DFT results

Task: estimate the HSEsol result for CaLaAgGa in F4̄3m, No. 216.
Answer: computed electronic band gap 0.0 eV

Q: What does r²SCAN give for titanium monosulfide (TiS) in I4₁md, No. 109?
A: The computed electronic band gap is 0.0 eV.

Q: What does HSE give for Mg2STe in P3m1 (+1.5% biaxial strain in the (0001) plane)?
A: The computed electronic band gap is 2.4 eV.

Q: What does GGA-PBEsol give for Sc₄CuRu₃ in Im3̄m, No. 229?
A: The computed electronic band gap is 0.0 eV.

Task: estimate the DD-RSH-CAM result for Be2Mg2SeTe3 in P-4m2.
Answer: computed electronic band gap 3.2 eV

Task: estimate the HSE result for AlBP2 in P3m1 (-2% uniaxial strain along [11-20]).
Answer: computed electronic band gap 0.9 eV

Task: estimate the HISS result for TaGe2 in P4/nmm.
Answer: computed electronic band gap 0.0 eV
As measured, TaGe2 (phase not stated) has a band gap of 0 eV (metallic, no gap).

Q: What does revPBE0 give for InGaAl₄P₆ in P3m1, No. 156 (-1% biaxial strain in the (0001) plane)?
A: The computed electronic band gap is 2.4 eV.

Q: What does HSE give for Pb2HfTiO6 in R3 (on the lattice of Pb2HfZrO6)?
A: The computed electronic band gap is 3.5 eV.

Task: estimate the vdW-DF2 result for Sr₃PbSe₄ in P4/mmm, No. 123 (-0.5% biaxial strain in the (001) plane).
Answer: computed electronic band gap 1.5 eV

Q: What does HSE12 give for YTaC₂ in R3̄m, No. 166?
A: The computed electronic band gap is 0.0 eV.

Task: estimate the DD-r²SCANH result for ScAgSeTe in R-3m (at 0.5 GPa).
Answer: computed electronic band gap 1.7 eV

Q: What does HSE give for CdGaSbS in R3m, No. 160?
A: The computed electronic band gap is 0.9 eV.

Task: estimate the HSE result for Ga₅P₃As₂ in Cm, No. 8 (at 2 GPa).
Answer: computed electronic band gap 2.1 eV
Experiment gives GaAs0.4P0.6 (alloy, F-43m) at ambient pressure a band gap of 2.1 eV (300 K).

Q: What does HSE12s give for rutile GeO2 in P42/mnm (+3% shear strain between [001] and [110])?
A: The computed electronic band gap is 4.7 eV.
In the lab, unstrained GeO2 (rutile, P42/mnm) shows a band gap of 4.6 eV.

Task: estimate the HSE result for Mo₂PtNi in Cmmm, No. 65.
Answer: computed electronic band gap 0.0 eV

Task: estimate the HSE result for ZrV₃C₄ in Pmm2, No. 25.
Answer: computed electronic band gap 0.0 eV

Q: What does DFT-LDA give for rock-salt gallium nitride?
A: The computed electronic band gap is 0.4 eV.
When GaN (wurtzite, P63mc) is measured, the band gap is 3.51 eV (2 K).

Task: estimate the r²SCANh result for CsLaSSe in R3m, No. 160.
Answer: computed electronic band gap 3.1 eV

Task: estimate the r²SCAN result for Ta₃MoV₂C₆ in P4mm, No. 99.
Answer: computed electronic band gap 0.0 eV

Task: estimate the HSE result for zeta′-Au₅Sn (at 15 GPa).
Answer: computed electronic band gap 0.0 eV
When Au5Sn (R32) at ambient pressure is measured, the band gap is 0 eV (a metal, no gap).

Task: estimate the HSE06+D3(BJ) result for HfTiSe₂Te₂ in P2/m, No. 10 (-2% uniaxial strain along [010]).
Answer: computed electronic band gap 0.0 eV

Task: estimate the vdW-DF result for vanadium diphosphide (VP₂) in C2/m, No. 12.
Answer: computed electronic band gap 0.0 eV

Q: What does r²SCAN+D3(BJ) give for Rb2NaAuO in P4/mmm?
A: The computed electronic band gap is 0.9 eV.